Simulation summary

Compound & Space group & Case & Method & Remark & Result & measured \\
\hline
tetragonal SrPt$_2$PbGe & P4/nmm & - & WC & - & density of electronic states g(E) within roughly 0.2 eV on either side of the Fermi level 0.509 states/eV per atom & - \\
trigonal Ga$_2$B$_4$N$_5$P & P3m1 & - & r2SCAN+rVV10 & - & length of lattice vector a 2.772 Å; lattice parameter c 18.61 Å; ρ$_{calc}$ 3.804 g/cc; mean NN distance 1.703 Å & - \\
tetragonal Cs$_2$HfBr$_5$I & I4mm & - & TASK & doubtful & electron band mass 1.67 m₀ & - \\
tetragonal CoCuAl & I4mm & - & PBEsol+DMFT & - & largest long-lived d-shell local moment in the paramagnetic state 0.192 μB; maximum instantaneous local moment of a d shell 1.368 μB; quasiparticle mass enhancement factor m*/m$_b$ 1.370 & - \\
hexagonal ZrN & P$\bar{6}$2m & - & HSE06 & - & density of electronic states g(E) within roughly 0.2 eV on either side of the Fermi level 0.438 states/eV per atom & - \\
W5AlN6 & P3m1 & - & SCAN & doubtful: it includes the strain energy of another functional's geometry & formation enthalpy -0.30 eV per atom & - \\
Zr & Fm-3m & - & PBEsol+SOC & - & density of electronic states g(E) within roughly 0.4 eV on either side of the Fermi level 1.423 states/eV per atom & - \\
Zr4CrCN4 & I4mm & - & r²SCAN & doubtful: it includes the strain energy of another functional's geometry & formation enthalpy -1.56 eV per atom & - \\
tetragonal WFeIr$_2$ & P4/mmm & - & r²SCAN & - & density of electronic states g(E) within roughly 0.2 eV on either side of the Fermi level 0.506 states/eV per atom; average band velocity magnitude at E$_F$ 4.512 10⁵ m/s; G$_H$ 220.5 GPa; polycrystalline Young's modulus (Hill) 548.2 GPa; C11 568.9 GPa; C12 246.3 GPa & - \\
MgSc2SnN4 & Pmm2 & - & GGA-PBEsol & - & bulk modulus B 152 GPa & - \\
Li3LuAs2 & P-3m1 & - & GGA-PBEsol & - & G$_H$ 50.96 GPa; polycrystalline Young's modulus (Hill) 118.7 GPa; C11 136.1 GPa; C12 24.31 GPa; C13 22.72 GPa; C33 120.7 GPa & - \\
hexagonal Pd$_2$Si & - & -1.5% uniaxial strain along [11-20] & GGA-PBEsol & - & V/N 13.9 Å^3/atom & unstrained Pd2Si (P-62m): volume = 13.94 Å³/atom (diffraction) \\
rhombohedral CoPd$_2$PtTe$_6$ & R$\bar{3}$ & at 2 GPa & r2SCAN+rVV10 & - & V/N 22.3 Å^3/atom & - \\
rhombohedral Ca$_2$NCl & R$\bar{3}$m & +3% shear strain between [1-100] and [11-20] & HSE06@PBE & - & calculated VBM–CBM gap 3.58 eV & - \\
trigonal Ca$_6$SO$_2$Br$_6$ & P$\bar{3}$1m & - & MGGAC & - & harmonic mean of the directional hole effective masses 1.281 m₀ & - \\
trigonal ZrSn$_2$S$_6$ & P$\bar{3}$1c & - & rev-vdW-DF2 & - & formation enthalpy -0.83 eV per atom & - \\